{"formula": "La2NbIr4Ge3", "sg": "P-4m2", "case": "neutral La vacancy, 30-atom cell", "xc": "N12", "N(E) within ~0.4 eV of E_F [states/eV per atom]": 0.653}
{"formula": "triclinic Pd₂Cu₁₃", "sg": "#2", "xc": "r²SCAN", "N(E) within ~0.4 eV of E_F [states/eV per atom]": 0.301}
{"formula": "monoclinic ordered CaPtSi₀.₅Ge₀.₅", "sg": "#4", "xc": "GGA-PBEsol", "average volume per atom [Å3/atom]": 21.5}
{"formula": "HfFeNiSi2", "sg": "I-4m2", "case": "(100) surface, 5.5 Å film", "xc": "GGA-PBEsol", "work function [eV]": 4.68}
{"formula": "(101̄0) hexagonal CeSn surface", "sg": "#194", "case": "7.5 Å slab", "xc": "r²SCAN", "avg. NN distance r_NN [angstrom]": 3.098, "vertical distance between the film's topmost and bottommost nuclei [angstrom]": 5.632, "minimum distance between any two atoms [angstrom]": 3.091}
{"formula": "tetragonal MnCo₂Ga₃", "sg": "#123", "case": "Va_{Mn}⁰ defect, pure-element reservoirs, 24-atom supercell", "xc": "GGA-PBEsol", "formation enthalpy [eV]": 0.54}
{"formula": "wolframite-type MgMoO4", "sg": "P2/c", "case": "In substituting for Mo, 1 in 4", "xc": "r²SCAN+D3(BJ)", "total spin moment per cell [μ_B]": 3, "largest on-site spin moment [μ_B]": 0.783}
{"formula": "(100) tetragonal LaRhAsO surface", "sg": "#129", "case": "8.2 Å slab", "xc": "HSE", "remark": "doubtful", "theoretical E_gap [eV]": 0.36}
{"formula": "(100) monoclinic AcHO₂ surface", "sg": "#11", "case": "13.0 Å slab", "xc": "HSE", "electron affinity [eV]": 1.06}
{"formula": "trigonal HgO", "sg": "#154", "case": "Co_{Hg} defect, doped with 8.33% cobalt", "xc": "r²SCAN+rVV10", "lattice parameter along the a axis [angstrom]": 3.546, "unit-cell parameter c [angstrom]": 8.644, "average bond length at the dopant site (2 nearest neighbors) [angstrom]": 1.904, "ΔV_atom/V_atom [%]": -3.050}
{"formula": "monoclinic TiNbGe₂Si₂", "sg": "#5", "xc": "r²SCAN", "lattice parameter along the a axis [angstrom]": 4.899, "b-axis lattice constant [angstrom]": 8.515, "unit-cell parameter c [angstrom]": 4.993, "theoretical density [g/cm³]": 6.255, "avg. NN distance r_NN [angstrom]": 2.581, "cell angle beta (conventional cell) [degrees]": 119.3}
{"formula": "tetragonal TiRu₂Pt₂Al₃", "sg": "#99", "xc": "PET-OMat-S (machine-learned potential)", "elastic tensor component C44 [GPa]": 88.33, "ν_VRH": 0.303, "polycrystalline P-wave velocity [km s⁻¹]": 5.450, "S-wave velocity of the polycrystalline material [km s⁻¹]": 2.897, "Debye characteristic temperature from elastic data [K]": 396.2}
{"formula": "rhombohedral YTaN₂", "sg": "#166", "xc": "optB88-vdW", "N(E) within ~0.4 eV of E_F [states/eV per atom]": 0.334}
{"formula": "(001) cubic TlTaF₆ surface", "sg": "#225", "case": "9.4 Å slab", "xc": "HISS", "theoretical E_gap [eV]": 7.44}
{"formula": "monoclinic Ba₆S₅Te", "sg": "#12", "case": "Sb_{Te} defect, 1 out of 4", "xc": "SOGGA11-X", "theoretical gap between the highest occupied and lowest unoccupied levels [eV]": 2.581, "total spin moment per cell [μ_B]": 1}
{"formula": "tetragonal Mg₇Sn", "sg": "#139", "case": "Bi_{Sn} defect, 1 out of 9", "xc": "SevenNet-0 (machine-learned potential)", "ΔE_sub [eV]": 0.15}
{"formula": "(101) tetragonal WGe₂ surface", "sg": "#139", "case": "6.1 Å slab", "xc": "PET-OMAD-S (machine-learned potential)", "surface energy [J/m^2]": 1.76}
{"formula": "rhombohedral Y₆MoO₁₂", "sg": "#148", "xc": "DD-r²SCANH", "theoretical largest gap near E_F [eV]": 4.617, "theoretical gap between the highest occupied and lowest unoccupied levels [eV]": 4.617}
{"formula": "FePtCu2", "sg": "I-4m2", "xc": "r²SCAN", "N(E) within ~0.4 eV of E_F [states/eV per atom]": 0.558, "spin polarization P close to the Fermi level [%]": -55.75, "largest on-site spin moment [μ_B]": 3.341}
{"formula": "(0001) rhombohedral CaSn₂Bi₂ surface", "sg": "#166", "case": "8.9 Å slab", "xc": "r²SCAN+D3(BJ)", "electron affinity [eV]": 3.65}
{"formula": "spinel ZnSc₂Se₄", "xc": "r²SCAN", "theoretical E_gap [eV]": 0.53, "expt.": "band gap = 1.35 eV (powder, diffuse reflectance)"}
{"formula": "orthorhombic Ru₃WNi₂Cu₂Al₈", "sg": "#69", "xc": "GGA-PBEsol", "average volume per atom [Å3/atom]": 13.1}
{"formula": "orthorhombic MoPAs", "sg": "#36", "xc": "MACE-MPA-0 (machine-learned potential)", "VRH shear modulus G [GPa]": 91.66, "polycrystalline Young's modulus (Hill) [GPa]": 228.9, "ν_VRH": 0.249, "polycrystalline P-wave velocity [km s⁻¹]": 6.177, "S-wave velocity of the polycrystalline material [km s⁻¹]": 3.572, "Debye characteristic temperature from elastic data [K]": 472.9}
{"formula": "orthorhombic VW₃N₄", "sg": "#25", "case": "Mo_{W} defect (site 1 of 3), 1 out of 12", "xc": "r²SCAN", "N(E) within ~0.4 eV of E_F [states/eV per atom]": 0.509}